First-principles data

Within r2SCAN+D3(BJ)-ATM+SOC, tetragonal Hf2GeN4 (I-42d) is found to have an average volume per atom of 12.6 Å3/atom.
triclinic CdHgC4N4SeS3 (P1) was studied in DFT-PBEsol (remark: doubtful: two programs disagree under PBEsol), where its average volume per atom equals 22.1 Å3/atom.
tetragonal CaNi2Sn2O7 (I4/mmm) was studied in DFT-PBEsol (remark: not the ground state), where its electronic DOS in a window of about ±0.4 eV centered on the Fermi energy equals 0.157 states/eV per atom, its spin polarization around the Fermi energy equals -23.11 %, its G_VRH equals 58.44 GPa, its VRH-averaged elastic modulus E equals 155.8 GPa, its elastic stiffness coefficient c11 equals 279.9 GPa and its elastic stiffness coefficient c12 equals 131.0 GPa.
Within r2SCAN+D3(BJ), Al4Se3S3 (Cm) (-0.5% uniaxial strain along [001]) (remark: without LO-TO splitting) is found to have a maximum zone-center phonon frequency (no LO-TO splitting) of 514 cm-1.
tetragonal RuPt (P4/mmm) was studied in DFT (LDA), where its average volume per atom equals 13.8 Å3/atom.
tetragonal LaNaOTe (P4/nmm) was studied in DFT-r2SCAN, where its static k value equals 16.8.
Experiment gives Ba3V2O8 (R-3m) at ambient pressure a volume of 15.70 Å³/atom (diffraction). Within AM05, gurimite (Ba3V2O8) (pressure: 4 GPa) is found to have an average volume per atom of 15.0 Å3/atom.
Within r2SCAN+D3(BJ), MgBiSbF12 (P1) (+1.5% biaxial strain in the (001) plane) (remark: without LO-TO splitting) is found to have a maximum zone-center phonon frequency (no LO-TO splitting) of 692 cm-1.
Cd2SnSiAs4 (I-4) was studied in DFT-HSE06, where its average volume per atom equals 26.1 Å3/atom.
trigonal Cs2LiInF6 (P-3m1) (+2.25% [11-20]/[0001] shear strain) was studied in DD-r2SCANH, where its computed electronic band gap equals 11.21 eV.
Within DFT-PBEsol, orthorhombic GaAl2B2N5 (Imm2) is found to have a compression modulus of 250 GPa.
Within PET-MAD-S 1.6 (machine-learned potential), rhombohedral KAlSbH (R3m) (remark: without LO-TO splitting) is found to have a maximum zone-center phonon frequency (no LO-TO splitting) of 1596 cm-1.
Within DFT-HSE06, Cu2ZnHfS4 (I-42m) (+1.6% biaxial strain in the (001) plane, other dimensions held) is found to have a computed electronic band gap of 2.36 eV.
Ce3SnO8 (Pm-3m) was studied in DFT-PBEsol (remark: doubtful: the cell and its end members may not have kept one structure), where its mixing enthalpy with respect to Fm-3m CeO2 and Fm-3m SnO2 equals 88.93 meV per atom.
tetragonal MgMoAu2 (P4/mmm) was studied in DFT-r2SCAN, where its average volume per atom equals 16.6 Å3/atom.
Within DFT-r2SCAN, Ni2CuMg3 (P-3m1) is found to have an E_form of -0.06 eV atom⁻¹.
trigonal HfTaSi2C4 (P3m1) was studied in DFT-r2SCAN, where its E_form equals -0.15 eV atom⁻¹.
Within rVV10, Bi3SbS4Br4 (P1) is found to have a lowest optical phonon frequency at Γ (imaginary shown as negative) of 31.51 cm-1.
cubic spinel ZnV2O4 was studied in TASK (remark: not the ground state), where its net magnetic moment μ equals 0.57 Bohr magnetons per atom.
Within DFT-HSE06, C54 TiSi2 (biaxial ε∥ = -1.2%, (001) plane) (remark: without LO-TO splitting) is found to have a maximum zone-center phonon frequency (no LO-TO splitting) of 449 cm-1.
Within SevenNet-0 (machine-learned potential), tetragonal ZrRuNiSi2 (I-4m2) is found to have a compression modulus of 171 GPa.
orthorhombic AgAuCuNbTe4 (P222) was studied in DFT-r2SCAN, where its hole conductivity effective mass (directional harmonic mean) equals 0.434 mₑ.
Within DFT-PBEsol, rhombohedral Cs3Ga3Sb2AsH3 (R3) is found to have an average volume per atom of 26.1 Å3/atom.
Within BEEF-vdW, tetragonal Cd3Pt4Cu (I4/mmm) is found to have an average volume per atom of 17.1 Å3/atom.
tetragonal LiBiOSe (P4/nmm) (biaxial ε∥ = -0.75%, (001) plane) was studied in DFT-PBEsol, where its lowest optical phonon frequency at Γ (imaginary shown as negative) equals 54.35 cm-1, its direction-averaged optical dielectric constant equals 8.841 and its n_avg (long-wavelength limit, mean over directions) equals 2.973.
trigonal CaHgZnS3 (P3m1) was studied in DFT-PBEsol, where its me* equals 0.12 mₑ.
trigonal Mg4SnZnO6 (P-3m1) was studied in AM05, where its me* equals 0.79 mₑ.
orthorhombic Y2ScGaN4 (Pmmm) (at the lattice parameters of Y2ScInN4) was studied in WC, where its computed electronic band gap equals 0.35 eV.
As measured, ZnSe (F-43m) at ambient pressure has a band gap of 2.58 eV (298 K, direct). ZnSe (pressure: 1 GPa) was studied in DFT-HSE06, where its computed smallest direct gap equals 2.437 eV.
ZrCuSiAs-type LaZnAsO was studied in DFT-r2SCAN, where its lowest optical phonon frequency at Γ (imaginary shown as negative) equals 59.85 cm-1, its direction-averaged lattice contribution to the thermal conductivity at room temperature equals 6.394 W/mK, its κL (⊥ c, 300 K) equals 7.837 W/mK and its mean phonon thermal conductivity κph at room temperature, excluding phonon-isotope scattering equals 6.446 W/mK.
Within HSEsol, tetragonal HfNi2Si2 (I4/mmm) (pressure: 10 GPa) is found to have a lowest optical phonon frequency at Γ (imaginary shown as negative) of 162.4 cm-1.
Within DFT-PBEsol, rhombohedral LaIr (R-3m) (at the lattice parameters of LaCo) (remark: without LO-TO splitting) is found to have a maximum zone-center phonon frequency (no LO-TO splitting) of 163 cm-1.